Comparing methods with experiment: lattice constant a

HfMn2 (P63/mmc)
- calculated, LDA: 4.779 Å
- calculated, PBEsol: 4.83 Å
- experiment: 4.995 Å (MgZn2 type, X-ray powder diffraction)
- experiment: 5.007 Å (MgZn2 type (C14))

PI3 (P63)
- calculated, r2SCAN+D3(BJ): 7.102 Å
- experiment: 7.12 Å (hexagonal)
- experiment: 7.133 Å

MnFeGe (P63/mmc)
- calculated, PBEsol: 4.054 Å
- experiment: 4.104 Å (Ni2In type)
- experiment: 4.1 Å (NiAs type)

RbCeTe2 (R-3m)
- calculated, PBEsol: 4.601 Å
- experiment: 4.656 Å (powder, synchrotron X-ray and neutron co-refinement)
- experiment: 4.652 Å (single crystal, single-crystal X-ray diffraction)

Nd3MnGaS7 (P63)
- calculated, PBE: 10.02 Å
- experiment: 9.91 Å

matlockite-type GdOCl
- calculated, PBEsol: 3.903 Å
- experiment: 3.95 Å (powder X-ray diffraction)
- experiment: 3.95 Å (295 K, powder X-ray diffraction)

kesterite Cu2ZnSnS4
- calculated, PBE0: 5.45 Å
- calculated, HSE06+D3: 5.373 Å
- calculated, PBEsol: 5.38 Å
- calculated, LDA: 5.317 Å
- calculated, revPBE+D3: 5.364 Å
- calculated, PBE: 5.47 Å
- calculated, r2SCAN+D4: 5.391 Å
- calculated, HSEsol: 5.384 Å
- experiment: 5.434 Å (kesterite, single crystal, single-crystal XRD)
- experiment: 5.455 Å (single crystal, X-ray diffraction)

YPd2Sn (Fm-3m)
- calculated, PBEsol: 6.694 Å
- calculated, r2SCAN: 6.752 Å
- experiment: 6.719 Å (powder X-ray diffraction)
- experiment: 6.702 Å (MnCu2Al type)